First-principles data

| Compound | Space group | System | Functional | Remark | Result | expt. |
|---|---|---|---|---|---|---|
| ordered GeS₀.₅Se₀.₅ | - | sheet | revTPSS | - | EA 3.4 eV | - |
| Cd₂MgS₂Se | P3m1 | -0.8% biaxial strain parallel to (112̄0) | DFT-PBEsol | - | εzz (z normal to the (112̄0) plane) 0.817 % | - |
| CuNd₂O₄ | I4/mmm | - | DFT (LDA) | - | electronic DOS in a window of about ±0.2 eV centered on the Fermi energy 2.704 states/eV per atom; spin polarisation near the Fermi level 97.30 %; maximum local spin moment 2.840 μ_B | ordered moment = 1.3 μB (for Nd, 0.4 K, neutron diffraction) |
| W3Mo | P2/m | -1.5% uniaxial strain along [100] | DFT-PBE | - | electronic DOS in a window of about ±0.2 eV centered on the Fermi energy 0.497 states/eV per atom | - |
| ordered Mg₀.₇₅Zn₀.₂₅O | P4/mmm | - | DFT-r2SCAN | without LO-TO splitting | highest-frequency Γ mode without LO–TO splitting 622 cm⁻¹ | - |
| ordered MoS₁.₅Se₀.₅ | P2₁/m | +2.4% biaxial strain parallel to (001) | GFN1-xTB (tight binding) | doubtful: it relaxed to a cell whose proportions differ from the given one's by over 8% | volume 19 Å^3/atom | - |
| AlB2P3 | P3m1 | -1% uniaxial strain along [0001] | DFT-PBEsol | - | calculated minimum direct energy gap 1.409 eV | - |
| Suzuki phase MgLi₆F₈ | - | -2% biaxial strain parallel to (110) | PET-MAD-S 1.6 (machine-learned potential) | - | elastic strain energy 3.196 meV/atom; direction-averaged in-plane stress σip (positive for tension) -2.937 GPa | - |
| Cd₇S₆Se | R3m | - | PW91 | - | direction-averaged hole mass mh (harmonic mean) 0.390 m₀ | - |
| VTaO₅ | Pmc2₁ | lattice parameters set to TaNbO₅ values | LDA+U | - | calculated E_gap 1.6 eV | - |
| ordered KCl₀.₅Br₀.₅ | R3̄m | -0.5% biaxial strain parallel to (0001) | r²SCAN+D3(BJ) | doubtful | direction-averaged hole mass mh (harmonic mean) 1.738 m₀ | - |
| Al₂ZnO₄ spinel | - | biaxially strained by +3% in the (001) plane, cell otherwise fixed | MACE-MPA-0 (machine-learned potential) | - | elastic strain energy 21.48 meV/atom; direction-averaged in-plane stress σip (positive for tension) 10.90 GPa | - |
| ordered CdSe₀.₂₅Te₀.₇₅ | Pmm2 | -1.5% biaxial strain parallel to (100) | r²SCAN+rVV10 | - | direction-averaged hole mass mh (harmonic mean) 0.219 m₀ | - |
| Mn2CuNiIn8 | P422 | - | DFT-PBE | - | electronic DOS in a window of about ±0.4 eV centered on the Fermi energy 0.474 states/eV per atom; spin polarisation near the Fermi level 0.61 %; maximum local spin moment 2.855 μ_B | - |
| FeSr₂O₃Cl | P4/nmm | ↑↓↑↓ spin stacking of (100) planes | DFT-PBEsol | - | magnetic moment 0.0 μ_B/atom | - |
| SnNbSe₄ | - | sheet, lattice parameters set to NbSnS₄ values | DFT-r2SCAN | - | electronic DOS in a window of about ±0.2 eV centered on the Fermi energy 0.385 states/eV per atom | - |
| rock-salt ScS | Fm3̄m | +2% biaxial strain parallel to (001) | MACE-MPA-0 (machine-learned potential) | - | lowest q = 0 optical phonon frequency ν_opt (minus sign if imaginary) 234.8 cm⁻¹ | - |
| HgLiB₂C₂ | P3̄m1 | - | DFT-PBE | - | electronic DOS in a window of about ±0.2 eV centered on the Fermi energy 0.234 states/eV per atom | - |
| TaTiC₂ | R3m | +2% biaxial strain parallel to (0001) | DFT-PBE | - | electronic DOS in a window of about ±0.2 eV centered on the Fermi energy 0.359 states/eV per atom; average Fermi velocity 4.723 10⁵ m/s; elastic strain energy 9.882 meV/atom; direction-averaged in-plane stress σip (positive for tension) 5.764 GPa | - |
| InLuSr₂ | Fm3̄m | lattice parameters set to Sr₂LaIn values | DFT-PBE | - | electronic DOS in a window of about ±0.2 eV centered on the Fermi energy 0.570 states/eV per atom; average Fermi velocity 3.638 10⁵ m/s | - |
| Nb₃HfN₄ | P6̄m2 | - | DFT-PBEsol | - | calculated density 10.02 g/cm^3; average nearest-neighbor distance 2.195 Å; lattice parameter a 2.988 Å; lattice parameter c 11.00 Å; mean distance between the niobium site and the 6 closest atoms 2.197 Å | - |
| ordered Mg₀.₅Cd₀.₂₅Zn₀.₂₅O | P4/mmm | - | HSE03 | - | calculated E_gap 1.6 eV | - |
| C14 Mn₂Zr | - | +0.75% uniaxial deformation along [112̄0] | DFT-PBEsol | - | electronic DOS in a window of about ±0.4 eV centered on the Fermi energy 1.294 states/eV per atom; spin polarisation near the Fermi level 12.35 %; maximum local spin moment 0.843 μ_B; elastic strain energy 0.260 meV/atom; axial stress under uniaxial loading (tensile positive) 0.756 GPa | - |
| GaP | - | - | GFN1-xTB (tight binding) | - | volume 23 Å^3/atom | volume = 20.24 Å³/atom (diffraction) |